Simulation summary

At the r²SCAN level, Ba3O4 [C2/m, no. 12] shows an atomic volume of 19.4 Å³ per atom.
At the r2SCAN+U level, Cu3MgCo8O16 [C222] shows an atomic volume of 9.3 Å³ per atom.
According to r2SCAN+rVV10, MgPd5P4 [P4/mmm] has an atomic volume of 15.5 Å³ per atom.
According to r²SCAN, AlMoYC [Pbcm, no. 57] has an atomic volume of 16.5 Å³ per atom.
At the r2SCAN+rVV10 level, AuCuGeSe3 [P4/nmm, no. 129] shows an atomic volume of 20.6 Å³ per atom.
According to r2SCAN+rVV10, BeHg7Se8 [F-43m, no. 216] has an atomic volume of 27.2 Å³ per atom.
According to r2SCAN+U, Ti3SiO6 [P-1, no. 2] has an atomic volume of 10.8 Å³ per atom.
At the r2SCAN+rVV10 level, BiAgSr [Pnma, no. 62] shows an atomic volume of 28.7 Å³ per atom. Measurements on BiAgSr (P63/mmc) find a volume of 29.10 Å³/atom (diffraction).
According to r²SCAN, PbPdNd2 [P21/c, no. 14] has an atomic volume of 27.6 Å³ per atom.
At the r²SCAN level, Zn2Mg2SiN4 [P-1, no. 2] shows an atomic volume of 11.2 Å³ per atom.
According to r²SCAN, NiBTe3 [P-1, no. 2] has an atomic volume of 23.8 Å³ per atom.
According to r²SCAN, In3YO6 [P2/c, no. 13] has an atomic volume of 13.6 Å³ per atom.
At the r²SCAN level, Nb3N2 [R-3c, no. 167] shows an atomic volume of 12.4 Å³ per atom.
According to r²SCAN, TiRhCu2O6 [P-1, no. 2] has an atomic volume of 10.5 Å³ per atom.
According to r2SCAN+U, FeBiO4 [I41md, no. 109] has an atomic volume of 12.1 Å³ per atom.
According to r2SCAN+rVV10, BiNi3S [Pmma, no. 51] has an atomic volume of 14.7 Å³ per atom.
At the r²SCAN level, Na3NiF6 [P21/c] shows an atomic volume of 11.8 Å³ per atom. In experiments on it, the volume is 12.11 Å³/atom (diffraction).
According to r2SCAN+rVV10, MoAl2Te4 [C2/m, no. 12] has an atomic volume of 31.8 Å³ per atom.
At the r²SCAN level, Nb2N3 [Pnma, no. 62] shows an atomic volume of 10.0 Å³ per atom.
At the r²SCAN level, LaF [P321] shows an atomic volume of 21.7 Å³ per atom.
At the r²SCAN level, InW3O9 [P6mm] (no spin) shows an atomic volume of 13.9 Å³ per atom.
According to r²SCAN, RhPt3O5 [Pmm2, no. 25] has an atomic volume of 12.5 Å³ per atom.
According to r2SCAN+rVV10, CoHfS3 [P-3m1] has an atomic volume of 20.6 Å³ per atom.
According to r²SCAN, MnTi2Sc [F-43m, no. 216] has an atomic volume of 18.5 Å³ per atom.
According to r²SCAN, ZnCrV [P4/nmm, no. 129] has an atomic volume of 13.8 Å³ per atom.
According to r²SCAN, CrGe2O6 [Fdd2, no. 43] has an atomic volume of 9.3 Å³ per atom.
At the r2SCAN+rVV10 level, MoGaTe2 [F-43m, no. 216] shows an atomic volume of 34.9 Å³ per atom.
According to r²SCAN, CrTiHfC [P4mm, no. 99] has an atomic volume of 14.2 Å³ per atom.
At the r²SCAN level, Sb2B3N3Te3 [P321] shows an atomic volume of 21.9 Å³ per atom.
According to r²SCAN, BaPdSc2O6 [Cmcm] has an atomic volume of 15.7 Å³ per atom.
According to r²SCAN, Al17O21N3 [P1] has an atomic volume of 9.2 Å³ per atom.
According to r2SCAN+rVV10, GaP3N6 [Pna21, no. 33] has an atomic volume of 11.0 Å³ per atom.